{"compound": "CrScF5", "space_group": "Immm", "method": "RPBE", "remark": "doubtful: the gap is so narrow that the bands may be inverted", "hole mass (harmonic mean over directions) [m_e]": 2.509}
{"compound": "zinc-blende HgSe", "space_group": "F-43m", "system": "+1.2% biaxial strain in the (111) plane", "method": "PET-MAD-S 1.6 (machine-learned potential)", "volume [Å³ per atom]": 30, "experiment": "unstrained HgSe (F-43m): volume = 27.98 Å³/atom (diffraction)"}
{"compound": "KLaTiO4", "space_group": "P4/nmm", "system": "+1.6% biaxial strain in the (001) plane, other dimensions held", "method": "DFT (r2SCAN)", "mean distance to the nearest neighbour [Å]": 2.132, "shortest distance from La to its first shell of neighbours [Å]": 2.340, "longest distance from La to its first shell of neighbours [Å]": 2.801}
{"compound": "PbZrTe3", "space_group": "P4mm, #99", "method": "SCAN", "remark": "doubtful", "hole mass (harmonic mean over directions) [m_e]": 0.324}